Benchmark for X2-Er2SiO5 (C2/c)

Density
- calculated, r2SCAN: 7.08 g/cm³
- lab: 6.8 g/cm³

Lattice thermal conductivity at 300 K
- calculated, r2SCAN: 3.7 W/(m K)
- lab: 2.7 W/(m K) (thermal conductivity, polycrystal, 295 K, approximate measured value quoted from Tian 2016)
- lab: 1.3 W/(m K) (thermal conductivity, polycrystal, 295 K, hot disk)